{"compound": "B2 AgCd", "system": "at 1.5 GPa", "method": "WC", "remark": "without LO-TO splitting", "highest phonon wavenumber at q = 0 (without LO–TO splitting) [cm⁻¹]": 143}
{"compound": "beta′-AgMg", "system": "at 10 GPa", "method": "PBE+D4", "remark": "without LO-TO splitting", "highest phonon wavenumber at q = 0 (without LO–TO splitting) [cm⁻¹]": 254}
{"compound": "As2OSi2", "space_group": "Cmc21", "method": "PBE", "remark": "without LO-TO splitting", "highest phonon wavenumber at q = 0 (without LO–TO splitting) [cm⁻¹]": 829}
{"compound": "wurtzite cadmium selenide", "space_group": "P63mc", "system": "at 0.5 GPa", "method": "PBEsol", "remark": "without LO-TO splitting", "highest phonon wavenumber at q = 0 (without LO–TO splitting) [cm⁻¹]": 188}
{"compound": "NbV", "space_group": "Pm-3m", "method": "r2SCAN", "remark": "without LO-TO splitting", "highest phonon wavenumber at q = 0 (without LO–TO splitting) [cm⁻¹]": 242}
{"compound": "rocksalt titanium carbide", "space_group": "Fm-3m", "system": "at 3 GPa", "method": "r2SCAN", "remark": "without LO-TO splitting", "highest phonon wavenumber at q = 0 (without LO–TO splitting) [cm⁻¹]": 519}
{"compound": "C3Nb2Ta", "space_group": "P-3m1", "method": "PBEsol", "remark": "without LO-TO splitting", "highest phonon wavenumber at q = 0 (without LO–TO splitting) [cm⁻¹]": 662}
{"compound": "hcp rhenium", "space_group": "P63/mmc", "system": "-1.2% biaxial strain in the (0001) plane", "method": "PBE", "remark": "without LO-TO splitting", "highest phonon wavenumber at q = 0 (without LO–TO splitting) [cm⁻¹]": 116}
{"compound": "BeLiSb", "space_group": "P4/nmm", "method": "PBEsol", "remark": "without LO-TO splitting", "highest phonon wavenumber at q = 0 (without LO–TO splitting) [cm⁻¹]": 491}
{"compound": "α-lithium gallate", "method": "PET-OMAD-S (machine-learned potential)", "remark": "without LO-TO splitting", "highest phonon wavenumber at q = 0 (without LO–TO splitting) [cm⁻¹]": 567}
{"compound": "PbSeSnTe", "space_group": "R3m", "method": "PBEsol", "remark": "without LO-TO splitting", "highest phonon wavenumber at q = 0 (without LO–TO splitting) [cm⁻¹]": 122}
{"compound": "lutetium", "space_group": "P63/mmc", "system": "+3% biaxial strain in the (0001) plane, other dimensions held", "method": "MACE-MPA-0 (machine-learned potential)", "remark": "without LO-TO splitting", "highest phonon wavenumber at q = 0 (without LO–TO splitting) [cm⁻¹]": 71}
{"compound": "ordered In0.25Al0.75As", "space_group": "R3m", "method": "PET-OMAD-S (machine-learned potential)", "remark": "without LO-TO splitting", "highest phonon wavenumber at q = 0 (without LO–TO splitting) [cm⁻¹]": 367}
{"compound": "CuIrNb2", "space_group": "Pmm2", "method": "PBEsol", "remark": "without LO-TO splitting", "highest phonon wavenumber at q = 0 (without LO–TO splitting) [cm⁻¹]": 231}
{"compound": "zincblende zinc sulfide", "space_group": "F-43m", "system": "+1.2% biaxial strain in the (001) plane", "method": "PBE", "remark": "without LO-TO splitting", "highest phonon wavenumber at q = 0 (without LO–TO splitting) [cm⁻¹]": 260, "observed": "unstrained ZnS (F-43m): highest zone-centre phonon = 277 cm⁻¹ (Raman scattering at room temperature)"}
{"compound": "rock-salt CaTe", "space_group": "Fm-3m", "system": "at 2 GPa", "method": "PBEsol", "remark": "without LO-TO splitting", "highest phonon wavenumber at q = 0 (without LO–TO splitting) [cm⁻¹]": 178}
{"compound": "AuCu3-type Pt3Y", "system": "+2% biaxial strain in the (001) plane", "method": "r2SCAN", "remark": "without LO-TO splitting", "highest phonon wavenumber at q = 0 (without LO–TO splitting) [cm⁻¹]": 193}
{"compound": "B3N2P", "space_group": "I-4m2", "method": "PBE", "remark": "without LO-TO splitting", "highest phonon wavenumber at q = 0 (without LO–TO splitting) [cm⁻¹]": 1022}
{"compound": "GaLiSi", "space_group": "F-43m", "method": "PBEsol", "remark": "without LO-TO splitting", "highest phonon wavenumber at q = 0 (without LO–TO splitting) [cm⁻¹]": 358}
{"compound": "LaPS4", "space_group": "I-4", "method": "PET-OMat-S+D3(BJ) (machine-learned potential)", "remark": "without LO-TO splitting", "highest phonon wavenumber at q = 0 (without LO–TO splitting) [cm⁻¹]": 544}
{"compound": "fluorite-type strontium chloride", "space_group": "Fm-3m", "system": "+3% biaxial strain in the (001) plane, other dimensions held", "method": "PBEsol", "remark": "without LO-TO splitting", "highest phonon wavenumber at q = 0 (without LO–TO splitting) [cm⁻¹]": 176}
{"compound": "GaInN2", "space_group": "R3m", "method": "PBEsol", "remark": "without LO-TO splitting", "highest phonon wavenumber at q = 0 (without LO–TO splitting) [cm⁻¹]": 649}
{"compound": "cubic diamond (carbon)", "system": "+1.6% uniaxial strain along [001]", "method": "GFN1-xTB (tight binding)", "remark": "without LO-TO splitting", "highest phonon wavenumber at q = 0 (without LO–TO splitting) [cm⁻¹]": 1308, "observed": "unstrained C (diamond, Fd-3m): highest zone-centre phonon = 1332.3 cm⁻¹ (Raman)"}
{"compound": "ClNa3O", "space_group": "Pm-3m", "method": "PBEsol", "remark": "without LO-TO splitting", "highest phonon wavenumber at q = 0 (without LO–TO splitting) [cm⁻¹]": 410}
{"compound": "fluorite-type lanthanum dihydride", "space_group": "Fm-3m", "system": "-1% biaxial strain in the (001) plane", "method": "PET-MAD-S 1.6 (machine-learned potential)", "remark": "without LO-TO splitting", "highest phonon wavenumber at q = 0 (without LO–TO splitting) [cm⁻¹]": 969}
{"compound": "Cd2HgS2Se", "space_group": "I-4m2", "method": "PET-MAD-S 1.6 (machine-learned potential)", "remark": "without LO-TO splitting", "highest phonon wavenumber at q = 0 (without LO–TO splitting) [cm⁻¹]": 264}
{"compound": "Al2RuTi", "space_group": "F-43m", "method": "SevenNet-0 (machine-learned potential)", "remark": "without LO-TO splitting", "highest phonon wavenumber at q = 0 (without LO–TO splitting) [cm⁻¹]": 299}
{"compound": "YRu2Ge2", "space_group": "I4/mmm", "method": "PBEsol", "remark": "without LO-TO splitting", "highest phonon wavenumber at q = 0 (without LO–TO splitting) [cm⁻¹]": 296}
{"compound": "potassium hexafluoroaurate", "space_group": "R-3m", "method": "PBEsol", "remark": "without LO-TO splitting", "highest phonon wavenumber at q = 0 (without LO–TO splitting) [cm⁻¹]": 620}
{"compound": "Ge2TiW", "space_group": "P4mm", "method": "PBEsol", "remark": "without LO-TO splitting", "highest phonon wavenumber at q = 0 (without LO–TO splitting) [cm⁻¹]": 333}
{"compound": "lithium iodide", "space_group": "P63/mmc", "method": "PBEsol", "remark": "without LO-TO splitting", "highest phonon wavenumber at q = 0 (without LO–TO splitting) [cm⁻¹]": 342, "observed": "LiI (Fm-3m): highest zone-centre phonon = 144 cm⁻¹ (film, far-infrared transmission)"}
{"compound": "NiRhAl2", "space_group": "P4/mmm", "method": "MACE-MPA-0 (machine-learned potential)", "remark": "without LO-TO splitting", "highest phonon wavenumber at q = 0 (without LO–TO splitting) [cm⁻¹]": 333}